Crystal & Symmetry & System & Theory & Remark & Result & measured \\
\hline
rhombohedral HfZr2SiSe8 & #160 & at 4 GPa & GGA-PBE & - & near-Fermi-level density of states (DOS, window half-width ≈ 0.4 eV) 0.413 states/eV per atom & - \\
Bh-ordered CoPt & - & at 4 GPa & EAM (force field) & - & cell volume per atom 12.5 Å^3/atom & CoPt (P4/mmm) at ambient pressure: volume = 13.34 Å³/atom (diffraction) \\
orthorhombic MnCoP & #62 & - & DFT-LDA & - & net spin moment 1.01 Bohr magnetons per atom & saturation moment per atom = 1 μB (approximate) \\
monoclinic WPt3Si4 & #6 & - & GGA-PBEsol & doubtful: it includes the strain energy of another functional's geometry & ΔHf -0.56 eV per atom & - \\
Ag2InGaS4 & I-4 & -1.6% uniaxial strain along [001] & PET-OMat-S (machine-learned potential) & - & energy relative to the unstrained structure 0.458 meV/atom; uniaxial stress (tension positive) -0.390 GPa & - \\
Al3B3N4Sb2 & P3m1 & - & DFT-LDA & doubtful: it includes the strain energy of another functional's geometry & ΔHf -0.03 eV per atom & - \\
Ge4S2SeTe & Cm & +3% uniaxial strain along [001], other dimensions held & GGA-PBEsol & - & energy relative to the unstrained structure 5.115 meV/atom; uniaxial stress (tension positive) 2.516 GPa & - \\
orthorhombic Ni4ZnO5 & #71 & +1% biaxial strain in the (001) plane & rigid-ion Morse (force field) & - & energy relative to the unstrained structure 2.168 meV/atom; direction-averaged in-plane stress σip (positive for tension) 3.733 GPa & - \\
hexagonal WMo2ReSe8 & #187 & - & GFN1-xTB (tight binding) & doubtful: it relaxed to a cell whose proportions differ from the given one's by over 8% & near-Fermi-level density of states (DOS, window half-width ≈ 0.4 eV) 0.269 states/eV per atom & - \\
monoclinic InSe & C2/m & at 1.5 GPa & PBEsol+D3 & doubtful & cell volume per atom 23.6 Å^3/atom & - \\
tetragonal TiRuNiPt & #99 & - & GGA-PBEsol & - & D_calc 12.36 g/cm^3; mean NN distance 2.566 Å; lattice parameter a 3.128 Å; cell length c 5.530 Å; mean Pt-site bond distance (CN = 14) 2.798 Å & - \\
trigonal SnGeTe4 & #164 & - & r2SCAN+rVV10 & doubtful & near-Fermi-level density of states (DOS, window half-width ≈ 0.2 eV) 0.638 states/eV per atom & - \\
tetragonal MgPbO2 & #99 & - & revTPSS & - & directional harmonic mean hole mass ⟨1/mh*⟩⁻¹ 1.300 m0 & - \\
tetragonal Al2SbAs & #115 & - & r2SCAN meta-GGA & - & lowest ω_opt(Γ) (< 0 if imaginary) 86.75 cm^-1 & - \\
Y2HfZrO7 & Cm & - & MACE-MPA-0 (machine-learned potential) & - & incompressibility 101 GPa & - \\
hexagonal SiNiGe & #194 & - & r2SCAN meta-GGA & - & cell volume per atom 13.9 Å^3/atom & - \\
orthorhombic NbMoS4 & #51 & at 2 GPa & GFN1-xTB (tight binding) & - & cell volume per atom 16.3 Å^3/atom & - \\
orthorhombic Ge3SnSe2Te2 & #47 & - & PET-MAD-S 1.6 (machine-learned potential) & - & ΔHf -0.11 eV per atom & - \\
cubic CaZrO3 & #221 & at 1.5 GPa & GGA-PBEsol & - & cell volume per atom 13.6 Å^3/atom & CaZrO3 (Pm-3m) at ambient pressure: volume = 12.99 Å³/atom (diffraction) \\
rhombohedral Li3Zr2Ir3B & #160 & - & GGA-PBEsol & - & cell volume per atom 13.8 Å^3/atom & - \\
cubic Mg2Sn & - & on the lattice of Mg2Pb & HSE06 hybrid DFT & doubtful: the gap is so narrow that the bands may be crossed or inverted & calculated lowest direct bandgap 1.903 eV & unstrained Mg2Sn (Fm-3m): smallest direct gap = 1.2 eV \\
monoclinic Hg4TeSeS2 & #8 & - & SevenNet-l3i5 (machine-learned potential) & - & incompressibility 40 GPa & - \\
hcp Zn & - & at 5 GPa & GGA-PBE & - & near-Fermi-level density of states (DOS, window half-width ≈ 0.2 eV) 0.189 states/eV per atom & - \\
Pb5Ge11 & P3m1 & - & r2SCAN meta-GGA & - & D_calc 6.737 g/cm^3; mean NN distance 2.585 Å; lattice parameter a 4.283 Å; cell length c 28.47 Å; mean Pb-site bond distance (CN = 4) 2.692 Å & - \\